Task: estimate the SCAN result for rocksalt InN (sheared by +1.5% between the [110] and [001] axes).
Answer: calculated direct band gap 1.127 eV
In the lab, unstrained InN (P63mc) shows a band gap of 0.7 eV (approximate).

Q: What does r2SCAN give for Co₂MgO₄ (Pmmn) ((100) in-plane biaxial strain of -2.4%)?
A: The calculated direct band gap is 1.442 eV.

Q: What does PBE give for O₆Si₂Zr (C2/c)?
A: The calculated direct band gap is 5.013 eV.

Task: estimate the HSE06@PBE result for ordered GaTe₀.₅Se₀.₅ (P6̄m2) (under biaxial strain of -3% in the (0001) plane, other dimensions fixed).
Answer: calculated direct band gap 1.326 eV
Experimentally, GaTe0.5Se0.5 (alloy, monoclinic, C2/m) has a band gap of 1.8 eV (nanostructure, photoluminescence).